Calculated properties

LaErO$_3$ (space group Pnma) was studied in HSE06 hybrid DFT (remark: 4f levels left out), where its calculated direct gap E$_g$^dir equals 6.40 eV.
Cs$_2$Zr$_7$CI$_{18}$ (space group R-3) was studied in HSE06 hybrid DFT, where its calculated direct gap E$_g$^dir equals 0.42 eV, its calculated energy gap including spin-orbit interaction equals 0.33 eV and its calculated minimum direct band gap with spin-orbit coupling equals 0.42 eV.
LaRuH$_5$ (space group Immm) was studied in r2SCAN meta-GGA, where its calculated direct gap E$_g$^dir equals 0.94 eV.
Within HSE06 hybrid DFT, Fe$_2$SnBr$_8$ (space group C2/m) is found to have a calculated direct gap E$_g$^dir of 1.91 eV and a calculated energy gap including spin-orbit interaction of 1.90 eV.
In the lab, MoSe0.5S1.5 (alloy, P63/mmc) shows an optical gap of 1.79 eV (1 layer, photoluminescence). Within GW (G0W0@r²SCAN), ordered MoSe$_{0.5}$S$_{1.5}$ (space group P-6m2) is found to have a calculated direct gap E$_g$^dir of 1.32 eV, a quasiparticle weight at the valence band maximum of 0.75, a CBM quasiparticle weight Z of 0.74, a calculated energy gap including spin-orbit interaction of 1.22 eV and a calculated minimum direct band gap with spin-orbit coupling of 1.22 eV.
Fr$_2$RbEuCl$_6$ (space group R-3m) was studied in r²SCAN+rVV10, where its calculated direct gap E$_g$^dir equals 0.59 eV and its calculated energy gap including spin-orbit interaction equals 0.48 eV.
Sr$_4$CoO$_6$ (space group R-3c) was studied in r²SCAN+U, where its calculated direct gap E$_g$^dir equals 1.71 eV.
Within HSE06 hybrid DFT, Ga$_2$AlCrS$_6$ (space group C2/c) is found to have a calculated direct gap E$_g$^dir of 2.36 eV.
Within r2SCAN meta-GGA, half-Heusler GdNiSb is found to have a calculated direct gap E$_g$^dir of 1.11 eV and a calculated energy gap including spin-orbit interaction of 0.42 eV.
Within HSE06 hybrid DFT, BaH2P2O6·2H2O (space group C2221) is found to have a calculated direct gap E$_g$^dir of 7.38 eV and a calculated energy gap including spin-orbit interaction of 7.03 eV.
Within HSE06 hybrid DFT, RbK3(SeO4)2 (space group P-3m1) is found to have a calculated direct gap E$_g$^dir of 5.77 eV and a calculated energy gap including spin-orbit interaction of 5.77 eV.
Within HSE06 hybrid DFT, SrPuIrO$_6$ (space group P-31c) is found to have a calculated direct gap E$_g$^dir of 1.47 eV.
Na$_8$Cu$_5$O$_{10}$ (space group Cm) was studied in HSE06 hybrid DFT, where its calculated direct gap E$_g$^dir equals 1.84 eV.
La$_4$As$_2$S$_9$ (space group Pbcn) was studied in r²SCAN+rVV10, where its calculated direct gap E$_g$^dir equals 2.27 eV.
Within HSE06 hybrid DFT, Li$_3$Pm$_2$TbSe$_6$ (space group C2/m) (remark: 4f levels left out) is found to have a calculated direct gap E$_g$^dir of 2.76 eV.
Pb2UO5 (space group C2/c) was studied in HSE06 hybrid DFT, where its calculated direct gap E$_g$^dir equals 3.19 eV, its calculated energy gap including spin-orbit interaction equals 2.88 eV and its calculated minimum direct band gap with spin-orbit coupling equals 2.95 eV.
Cu$_2$InBSe$_4$ (space group I-4) was studied in HSE06 hybrid DFT, where its calculated direct gap E$_g$^dir equals 1.72 eV and its calculated energy gap including spin-orbit interaction equals 1.66 eV.
Within r2SCAN meta-GGA, FrHgF$_4$ (space group C2/c) is found to have a calculated direct gap E$_g$^dir of 0.86 eV and a calculated energy gap including spin-orbit interaction of 0.81 eV.
Within HSE06 hybrid DFT, C$_{10}$H$_8$ClN$_3$O$_2$Zn (space group P-1) is found to have a calculated direct gap E$_g$^dir of 3.84 eV and a calculated energy gap including spin-orbit interaction of 3.83 eV.
AgBi$_2$F$_8$ (space group C2/m) was studied in r2SCAN meta-GGA, where its calculated direct gap E$_g$^dir equals 0.69 eV and its calculated energy gap including spin-orbit interaction equals 0.48 eV.
Experiment gives Sm2Ti2O5S2 (I4/mmm) a band gap of 2.0 eV. Within HSE06 hybrid DFT, Sm2Ti2O5S2 (space group I4/mmm) (remark: 4f levels left out) is found to have a calculated direct gap E$_g$^dir of 1.97 eV.
Within HSE06 hybrid DFT, K$_2$BeTe$_2$ (space group Ibam) is found to have a calculated direct gap E$_g$^dir of 3.42 eV, a calculated energy gap including spin-orbit interaction of 3.12 eV and a calculated minimum direct band gap with spin-orbit coupling of 3.33 eV.
Within HSE06 hybrid DFT, Ac(OH)2I (space group P21/m) is found to have a calculated direct gap E$_g$^dir of 4.75 eV, a calculated energy gap including spin-orbit interaction of 4.41 eV and a calculated minimum direct band gap with spin-orbit coupling of 4.41 eV.
C$_{16}$H$_{16}$N$_4$O$_4$ (space group P-1) was studied in HSE06 hybrid DFT, where its calculated direct gap E$_g$^dir equals 3.64 eV and its calculated energy gap including spin-orbit interaction equals 3.60 eV.
Within HSE06 hybrid DFT, InB3O6 (space group Ibam) is found to have a calculated direct gap E$_g$^dir of 4.71 eV and a calculated energy gap including spin-orbit interaction of 4.29 eV.
Ru4H3BC12O12 (space group Cm) was studied in HSE06 hybrid DFT, where its calculated direct gap E$_g$^dir equals 3.58 eV and its calculated energy gap including spin-orbit interaction equals 3.53 eV.
Cs$_2$DyTmSe$_4$ (space group P2/m) was studied in HSE06 hybrid DFT (remark: 4f levels left out), where its calculated direct gap E$_g$^dir equals 2.56 eV.
Within HSE06 hybrid DFT, Cs$_2$KAuO$_2$ (space group P4$_2$/mnm) is found to have a calculated direct gap E$_g$^dir of 2.82 eV, a calculated energy gap including spin-orbit interaction of 2.67 eV and a calculated minimum direct band gap with spin-orbit coupling of 2.76 eV.
Within HSE06 hybrid DFT, CoSc$_2$O$_4$ (space group Fd-3m) is found to have a calculated direct gap E$_g$^dir of 4.79 eV.
Ag$_2$CuAuO$_4$ (space group Immm) was studied in HSE06 hybrid DFT, where its calculated direct gap E$_g$^dir equals 1.55 eV, its calculated energy gap including spin-orbit interaction equals 1.14 eV and its calculated minimum direct band gap with spin-orbit coupling equals 1.45 eV.
Within r2SCAN meta-GGA, Cs$_2$NaScH$_6$ (space group Fm-3m) is found to have a calculated direct gap E$_g$^dir of 3.33 eV.
CsLiSeO$_4$ (space group P31c) was studied in HSE06 hybrid DFT, where its calculated direct gap E$_g$^dir equals 6.15 eV and its calculated energy gap including spin-orbit interaction equals 6.14 eV.